{"compound": "BaVAs₂O₈", "space_group": "No. 12", "system": "P = 10 GPa", "method": "DFT-PBEsol", "net moment [μB/atom]": 0.1}
{"compound": "Na₃CrCl₆", "space_group": "No. 163", "observed": "formation enthalpy = -415.7 kcal/mol", "method": "DFT-PBEsol", "energy of formation [eV/atom]": -1.6}
{"compound": "BP", "space_group": "No. 194", "observed": "BP (F-43m): band gap = 2.0 eV (300 K)", "method": "DFT-HSE06", "calculated band gap [eV]": 1.2}
{"compound": "LaNi₇O₁₂", "space_group": "No. 204", "method": "N12", "net moment [μB/atom]": 0.2}
{"compound": "LaScO2Se", "space_group": "Cmcm", "system": "+1.2% uniaxial strain along [100]", "method": "MACE-MPA-0 (machine-learned potential)", "energy relative to the unstrained cell [meV/atom]": 1.202, "uniaxial stress, positive in tension [GPa]": 1.762}
{"compound": "Ba₄Bi₂S", "space_group": "No. 139", "method": "MACE-MPA-0+D3(BJ) (machine-learned potential)", "shear modulus (Hill average) [GPa]": 14.42, "Young's modulus (Hill average) [GPa]": 36.76, "Poisson's ratio (Hill average)": 0.275, "longitudinal speed of sound in a polycrystal [km/s]": 2.935, "transverse speed of sound in a polycrystal [km/s]": 1.636, "elastic Debye temperature [K]": 153.6}
{"compound": "Pb4SSeTe2", "space_group": "Imm2", "method": "DFT (LDA)", "remark": "doubtful: it includes the strain energy of another functional's geometry", "energy relative to the P4/mmm order [meV/atom]": -13.71}
{"compound": "simple hexagonal Si", "space_group": "P6/mmm", "system": "started as Cmcm", "observed": "Si (Fd-3m): volume = 20.02 Å³/atom (298 K, diffraction)", "method": "DFT-HSE06", "volume [Å³/atom]": 15}
{"compound": "Fr₄Mg₂Se₃O", "space_group": "No. 8", "method": "DFT-r2SCAN", "density [g/cm³]": 5.499, "mean distance to the nearest neighbour [Å]": 2.719, "lattice constant a [Å]": 15.06, "lattice constant b [Å]": 6.388, "lattice constant c [Å]": 8.189, "β of the conventional cell [°]": 113.8}
{"compound": "Ta₈Li", "space_group": "No. 139", "method": "DFT-PBEsol", "density of states within about 0.2 eV of the Fermi level [states/eV per atom]": 1.065}
{"compound": "Rh₄NiPt₅", "space_group": "No. 156", "method": "DFT-PBEsol", "net moment [μB/atom]": 0.3}
{"compound": "Au₃Ni₅", "space_group": "No. 119", "method": "DFT-PBEsol", "bulk modulus [GPa]": 202}
{"compound": "NbVNi4", "space_group": "Pmmn", "method": "DFT-PBEsol", "volume [Å³/atom]": 12}
{"compound": "Nb₅Pb", "space_group": "No. 65", "system": "-1% biaxial strain parallel to (010)", "method": "MACE-MPA-0 (machine-learned potential)", "volume [Å³/atom]": 19}
{"compound": "Al₄ZrGeS₁₀", "space_group": "No. 38", "system": "-0.5% biaxial strain parallel to (100)", "method": "DFT-r2SCAN", "volume [Å³/atom]": 21}
{"compound": "Hf₃Ti₃CoSeS", "space_group": "No. 174", "system": "-0.8% biaxial strain parallel to (0001)", "method": "DFT-r2SCAN", "lattice constant a [Å]": 6.976, "lattice constant c [Å]": 3.454, "density [g/cm³]": 9.685, "mean distance to the nearest neighbour [Å]": 2.565, "shortest distance from Se to its first shell of neighbours [Å]": 2.711, "longest distance from Se to its first shell of neighbours [Å]": 2.773}
{"compound": "Cd4SnSe5", "space_group": "I-4", "method": "MACE-MPA-0 (machine-learned potential)", "volume [Å³/atom]": 32}
{"compound": "Hg₂InAlCl₄", "space_group": "No. 8", "method": "DFT-r2SCAN", "energy of formation [eV/atom]": -1.1}
{"compound": "Pd₄NiCoSn₂", "space_group": "No. 47", "method": "DFT-r2SCAN", "net moment [μB/atom]": 0.2}
{"compound": "Ir₃Co₂", "space_group": "No. 139", "method": "MS-B86bl", "density of states within about 0.2 eV of the Fermi level [states/eV per atom]": 1.095, "spin polarisation near the Fermi level [%]": 2.39, "largest spin moment on one atom [μB]": 1.395}
{"compound": "BaGe₃O₄", "space_group": "No. 190", "system": "+2.4% biaxial strain parallel to (10-10)", "method": "PET-OMat-S (machine-learned potential)", "volume [Å³/atom]": 18}
{"compound": "Hf2Zr2RuRh3", "space_group": "Cm", "method": "DFT-HSE06", "remark": "doubtful: it includes the strain energy of another functional's geometry", "energy of formation [eV/atom]": -1.0}
{"compound": "Nb₅Mo₄", "space_group": "No. 164", "method": "DFT-HSE06", "energy of formation [eV/atom]": -0.1}
{"compound": "RbK₂Cu₃Sb₂", "space_group": "No. 166", "method": "DFT-r2SCAN", "energy of formation [eV/atom]": -0.3}
{"compound": "NaPbLaBr₆", "space_group": "No. 143", "method": "PET-MAD-S 1.6 (machine-learned potential)", "elastic constant C44 [GPa]": 21.31, "Poisson's ratio (Hill average)": 0.304, "longitudinal speed of sound in a polycrystal [km/s]": 3.198, "transverse speed of sound in a polycrystal [km/s]": 1.698, "elastic Debye temperature [K]": 183.7}
{"compound": "Mn2AlGaGe2", "space_group": "Imma", "system": "spins ferromagnetic", "method": "DFT-r2SCAN", "net moment [μB/atom]": 0.7}
{"compound": "BiO2", "space_group": "P42/mnm", "observed": "BiO2 (C2/c): optical gap = 2.0 eV (at an unstated temperature)", "method": "DFT-PBEsol", "calculated band gap [eV]": 0.0}
{"compound": "CaNi₄Sb₂", "space_group": "No. 166", "method": "PBEsol+DMFT", "largest lasting moment of a d shell in the paramagnet [μB]": 0.099, "largest instantaneous moment of a d shell [μB]": 0.983, "mass enhancement of the quasiparticles": 1.502}
{"compound": "Cr₃Ge", "space_group": "No. 225", "method": "DFT-r2SCAN", "remark": "doubtful", "density of states within about 0.2 eV of the Fermi level [states/eV per atom]": 0.650, "mean Fermi velocity [10⁵ m/s]": 2.362, "spin polarisation near the Fermi level [%]": -89.93, "largest spin moment on one atom [μB]": 3.015}
{"compound": "Sr₂Pd₂TeSeO₁₂", "space_group": "No. 5", "method": "DFT-HSE06", "calculated band gap [eV]": 3.5}
{"compound": "ZnAl₂C", "space_group": "No. 166", "method": "DFT (LDA)", "remark": "doubtful: it includes the strain energy of another functional's geometry", "energy of formation [eV/atom]": 0.1}
{"compound": "Kr", "space_group": "No. 229", "method": "r2SCAN+D4", "energy relative to the fcc structure [meV/atom]": 5.77}